Calculated properties

two-layer pseudowollastonite (calcium metasilicate) was studied in r2SCANh, of the electrons alone, at long wavelengths, where its birefringence equals 0.038 and its real part of the refractive index equals 1.625. In experiments on CaSiO3 (C2/c), the refractive index is 1.611 (pseudowollastonite, at 589 nm). In experiments on CaSiO3 (wollastonite, P-1), the size of the birefringence is 0.014 (single crystal, at 589 nm).
Within r2SCAN+rVV10, YNiSb (F$\bar{4}$3m) is found to have a mean atomic volume of 20.9 A^3/atom. When it is measured, the volume is 20.96 Å³/atom (diffraction).
Ag$_{2}$Se (silver selenide) (P2$_{1}$2$_{1}$2$_{1}$) was studied in r2SCAN+rVV10, where its formation energy equals -0.12 eV atom⁻¹. Experimentally, Ag2Se (P212121) has a formation enthalpy of -43 kJ/mol (298 K, thermochemical tables).
ScInS$_{3}$ (Cmc2$_{1}$) was studied in HSE06+D3, where its mean atomic volume equals 21.4 A^3/atom.
SrSc$_{2}$O$_{4}$ (strontium scandate) (Cmcm) was studied in r²SCAN, where its mean atomic volume equals 12.6 A^3/atom.
A (0 4 1)-oriented surface of ordered Ba$_{0.5}$Ca$_{0.5}$Sn (Cmcm) was studied in r²SCAN, where its WF equals 2.21 eV.
Within r²SCAN, HfNi$_{2}$Si$_{3}$ (I4/mmm) is found to have a second-highest principal plasma energy divided by the highest of 1, a solar absorption efficiency of a flat surface of 47 %, a daylight transmittance at a film thickness of 10 nm of 21 %, a plasmonic FOM (−Re ε/Im ε) at 300 nm of 0.00, a reflectance R at λ = 300 nm of 46 % and a reflectance contrast between polarisations at 300 nm of 2 points.
The (100) surface of CClF3 (Cmc21) was studied in r2SCAN+rVV10, where its ionisation energy equals 8.69 eV.